{"compound": "Mg2CdHgSe4", "space_group": "I-4, No. 82", "method": "hybrid DFT (HSE06)", "computed lowest direct band-gap energy E_dir [eV]": 2.042}
{"compound": "TaW3Ru2", "space_group": "Cmmm, No. 65", "method": "DFT (r2SCAN)", "mass density [g/cc]": 16.70, "mean NN distance [Å]": 2.663, "lattice constant a [Å]": 3.188, "b lattice parameter [Å]": 4.517, "c-axis length [Å]": 12.90, "average nearest-neighbor distance at the 14-coordinate Ru site [Å]": 2.888}
{"compound": "AuZnGe", "space_group": "F-43m", "method": "DFT-PBEsol", "atomic volume [A^3/atom]": 18.5}
{"compound": "TaWV2C4", "space_group": "P3m1, No. 156", "method": "AM05", "density of states N(E) averaged over approximately EF ± 0.2 eV [states/eV per atom]": 0.822}
{"compound": "TaPd2P2", "space_group": "P-3m1", "method": "DFT-PBEsol", "C33 [GPa]": 234.1, "C44 [GPa]": 57.42, "directionally averaged bare plasma frequency [eV]": 5.145, "free-carrier plasma energy in the ab plane [eV]": 4.951, "Drude plasma energy ħω_p along the c axis [eV]": 5.511, "orientationally averaged ρλ figure of merit [10⁻¹⁶ Ω m²]": 11.27}
{"compound": "full-Heusler MnCo2Sn", "method": "hybrid DFT (HSE06)", "remark": "doubtful", "atomic volume [A^3/atom]": 15.0, "experiment": "volume 13.57 Å³/atom (diffraction)"}
{"compound": "Al5P2Sb3", "space_group": "R3m", "method": "DFT-PBEsol", "orientationally averaged effective hole mass (harmonic average) [m0]": 0.228, "Voigt–Reuss–Hill shear modulus [GPa]": 33.53, "polycrystalline Young's modulus (Hill) [GPa]": 85.36, "C11 [GPa]": 111.8, "C12 [GPa]": 38.86}
{"compound": "YAlCO", "space_group": "P63mc, No. 186", "method": "DFT (r2SCAN)", "remark": "without LO-TO splitting", "highest-frequency Γ mode without LO–TO splitting [cm⁻¹]": 797}
{"compound": "Ca2PdN2", "space_group": "I4/mmm, No. 139", "method": "DFT (LDA)", "computed energy band gap [eV]": 0.00}
{"compound": "PdPtNi2Ge2", "space_group": "P4mm", "method": "PBEsol+DMFT", "computed energy band gap [eV]": 0.00}
{"compound": "Ca2C4N4Se3S", "space_group": "P1, No. 1", "method": "hybrid DFT (HSE06)", "formation energy [eV per atom]": -0.32}
{"compound": "indium pyrosilicate", "space_group": "C2/m, No. 12", "method": "HSE06+BSE", "n_BSE(589 nm)": 1.915}